{"compound": "cesium yttrium oxide CsYO2", "space_group": "P6_3/mmc, No. 194", "method": "PBE", "remark": "doubtful: it includes the strain energy of another functional's geometry", "formation energy [eV atom⁻¹]": -2.84}
{"compound": "MgAg2Sc intermetallic", "space_group": "Fm-3m, No. 225", "method": "LDA", "density of electronic states g(E) within roughly 0.2 eV on either side of the Fermi level [states/eV per atom]": 0.646, "average Fermi velocity [10⁵ m/s]": 5.317}
{"compound": "KNa2AgO2", "space_group": "I4mm", "method": "PBEsol", "elastic tensor component C33 [GPa]": 61.30, "elastic tensor component C44 [GPa]": 0.82, "Hill-averaged Poisson ratio": 0.414}
{"compound": "Sb2S3", "system": "freestanding sheet", "method": "PBE", "electron affinity (EA) [eV]": 4.40}
{"compound": "ordered Hf0.5Ti0.5MoO4", "space_group": "P2/m, No. 10", "method": "r2SCAN", "density of electronic states g(E) within roughly 0.4 eV on either side of the Fermi level [states/eV per atom]": 0.300, "electron spin polarization in an energy window around EF [%]": 99.37, "largest local spin magnetic moment μ_spin [Bohr magnetons]": 1.048}
{"compound": "cubic perovskite BaRuO3", "space_group": "Pm-3m", "system": "+1% uniaxial strain along [111]", "observed": "unstrained BaRuO3 (3C cubic perovskite, Pm-3m): saturation moment per atom 0.16 μB", "method": "PBEsol", "remark": "doubtful", "magnetic moment [μB per atom]": 0.23}
{"compound": "Hg3SeTe2", "space_group": "I-4m2, No. 119", "method": "PBEsol", "crystallographic density Dx [g/cm^3]": 7.957, "average distance from each atom to its closest neighbor [Å]": 2.747, "a-axis lattice constant [Å]": 4.530, "c-axis length [Å]": 19.04, "mean bond length between the Hg site and its 4 nearest neighbours [Å]": 2.766}
{"compound": "copper manganese bismuth telluride CuMn2BiTe4", "space_group": "Cm, No. 8", "system": "+3% biaxial strain in the (010) plane", "method": "PBE", "a-axis lattice constant [Å]": 15.55, "unit-cell edge length b [Å]": 4.374, "c-axis length [Å]": 8.051, "crystallographic density Dx [g/cm^3]": 5.482, "average distance from each atom to its closest neighbor [Å]": 2.735, "minimum first-shell distance around Bi [Å]": 3.028}
{"compound": "Nb3Sn", "space_group": "Pm-3m", "observed": "Nb3Sn (Pm-3n): volume 18.33 Å³/atom (diffraction)", "method": "PBE", "volume [Å³/atom]": 18.8}
{"compound": "ordered Ge0.5Si0.5O2", "space_group": "P2, No. 3", "system": "on the lattice of SnSiO4", "method": "PBEsol", "effective mass of electrons [m0]": 0.53}
{"compound": "scandium manganese iron oxide ScMn5Fe2O12", "space_group": "C2/m, No. 12", "method": "PBE+U", "largest local spin magnetic moment μ_spin [Bohr magnetons]": 4.610}
{"compound": "Cu2AgSn intermetallic", "space_group": "Fm-3m, No. 225", "system": "+3% shear strain between [110] and [001]", "method": "r2SCAN", "theoretical energy band gap [eV]": 0.00}
{"compound": "4H-SiC", "system": "started as P63mc", "observed": "formation enthalpy -0.345 eV/atom (4H)", "method": "r2SCAN", "formation energy [eV atom⁻¹]": -0.36}
{"compound": "ordered WS0.75SeTe0.25", "space_group": "P3m1, No. 156", "method": "rev-vdW-DF2", "formation energy [eV atom⁻¹]": -0.61}
{"compound": "SnTiSi2O8", "space_group": "Imm2, No. 44", "method": "SevenNet-0 (machine-learned potential)", "volume [Å³/atom]": 9.8}
{"compound": "ordered BiIn0.5Ga0.5O3", "space_group": "P-6m2, No. 187", "system": "on the lattice of Lu2InGaO6", "method": "PBEsol", "theoretical lowest direct bandgap [eV]": 1.950}
{"compound": "strontium tin bromide SrSnBr4", "space_group": "P4/nmm, No. 129", "system": "at 1 GPa", "method": "optB88-vdW", "hole conductivity effective mass (directional harmonic mean) [m0]": 0.950}
{"compound": "WMo6C7", "space_group": "P-6m2", "system": "at 6 GPa", "method": "rev-vdW-DF2", "theoretical energy band gap [eV]": 0.00}
{"compound": "ordered Sn0.5Ge0.5S", "space_group": "P4/mmm, No. 123", "method": "PBE", "formation energy [eV atom⁻¹]": -0.27}
{"compound": "YReSi", "space_group": "P4/nmm", "system": "on the lattice of YMnSi", "method": "PBEsol", "density of electronic states g(E) within roughly 0.2 eV on either side of the Fermi level [states/eV per atom]": 0.788}
{"compound": "cubic spinel In5AgS8", "space_group": "F-43m, No. 216", "system": "+2% biaxial strain in the (001) plane", "method": "PBEsol", "strain energy [meV atom⁻¹]": 2.799, "average in-plane stress (tensile positive) [GPa]": 1.036}
{"compound": "zinc blende ZnS", "system": "-2% uniaxial strain along [111]", "method": "PW91", "strain energy [meV atom⁻¹]": 2.696, "uniaxial normal stress (compression negative) [GPa]": -2.228}
{"compound": "γ-CuI", "system": "+2% biaxial strain in the (111) plane", "observed": "unstrained CuI (F-43m): band gap 2.95 eV", "method": "RPBE+U", "theoretical lowest direct bandgap [eV]": 1.678}
{"compound": "Ge2SbInTe5", "space_group": "P3m1, No. 156", "method": "r2SCAN", "density of electronic states g(E) within roughly 0.4 eV on either side of the Fermi level [states/eV per atom]": 0.238}